Computed values

## wurtzite AlN
LDA results
volume: 10 Å³/atom
observed: volume 10.43 Å³/atom (diffraction)

## In2GaAlN4 [P3m1]
GFN1-xTB (tight binding) results
volume: 15 Å³/atom

## anatase TiO2 [I4_1/amd, tetragonal], 8 GPa
PET-OMAD-S (machine-learned potential) results
volume: 11 Å³/atom
observed: TiO2 (I41/amd) at ambient pressure: volume 11.37 Å³/atom (298 K, diffraction)

## Sr6CN2Se [P4/mmm]
PBEsol results
volume: 25 Å³/atom

## SnSi2Ge3 [P3m1, trigonal], 1 GPa
PET-MAD-S 1.6 (machine-learned potential) results
volume: 23 Å³/atom

## PbSi2C3 [P3m1, trigonal], 3 GPa
PET-OMat-S (machine-learned potential) results
volume: 13 Å³/atom

## ZnPtAs2 [R3m, rhombohedral]
PW91 results
volume: 23 Å³/atom

## CdZn5S5Se [P3m1], +1.6% biaxial strain in the (10-10) plane
PBE results
volume: 22 Å³/atom

## BaFeO3 [Pm-3m, cubic], ferromagnetic
r²SCAN results
volume: 12 Å³/atom
observed: BaFeO3 (R3m): volume 13.08 Å³/atom (293 K, diffraction)

## MnCoNi2 [Pmmm, orthorhombic]
PBEsol results
volume: 11 Å³/atom

## Co3NiSi4 [R3, rhombohedral], biaxial ε_∥ = +2%, (11-20) plane
GFN1-xTB (tight binding) results
volume: 12 Å³/atom

## NbHfO4 [Cmmm, orthorhombic], 8 GPa
PW91 results
volume: 12 Å³/atom